Compound; Space group; Case; Functional; Result; measured
Rb2CdFCl3; Immm; -; SevenNet-l3i5 (machine-learned potential); V/N 29 Å^3/atom; -
rock-salt SnTe; Fm-3m; -; PET-OMAD-S (machine-learned potential); "arithmetic mean of the Voigt and Reuss shear moduli 21.67 GPa; Hill Young's modulus EH 55.76 GPa; c11 123.2 GPa; c12 3.70 GPa; c44 9.21 GPa; νH 0.286"; shear modulus 20.8 GPa (isotropic average of measured elastic constants), Young's modulus 51.2 GPa (ultrasonic pulse echo), C11 112.5 GPa (298 K), C12 7.5 GPa (298 K), C44 9.69 GPa (298 K), Poisson's ratio 0.267 (isotropic average of measured elastic constants)
Al4SnO8; No. 12; -; MS0; harmonic mean of the directional hole effective masses 4.064 m₀; -
PbGeSi6; No. 160; -; r2SCAN; enthalpy of formation 0.2 eV per atom; -
PtCu2Al; No. 123; on the lattice of NiCu2Al; PBEsol; "average DOS within approximately ±0.2 eV of the Fermi level 0.371 states/eV per atom; mean Fermi speed 6.540 10⁵ m/s"; -
ScWN3; No. 6; -; PBEsol; "S-wave velocity of the polycrystalline material 2.835 km s⁻¹; θD from the mean sound velocity 398.9 K"; -
Mg2Cd4S3Se3; No. 156; -; B3PW91; theoretical lowest direct band-gap energy E_dir 2.402 eV; -
ordered Sn0.125Si0.875; No. 115; on the lattice of GeSi7; MGGAC; theoretical VBM–CBM gap 0.7 eV; -